Computed values

Calculations on LaCuOSe [P4/nmm] with B3LYP yield a unit cell dimension a of 4.116 Å and a c lattice constant of 9.102 Å. Experimentally, it has a = 4.067, c = 8.797 Å (powder, X-ray diffraction).

With r2SCAN meta-GGA, we obtain for diamond-cubic Ge [Fd-3m] (remark: of the electrons alone, at long wavelengths) a real part of the refractive index of 4.18 and a Δn of 0.000. Experimentally, Ge (Fd-3m) has a refractive index of 4 (diamond, 298 K).

With HSE06 hybrid DFT, we obtain for α-ZrCr₂ a ΔHf of 0.14 eV per atom.

Calculations on Gd5Si3 [P63/mcm] with MACE-MPA-0 (a learned potential that was trained on PBE), at its own relaxed structure and not DFT's yield a ΔHf of -0.66 eV per atom.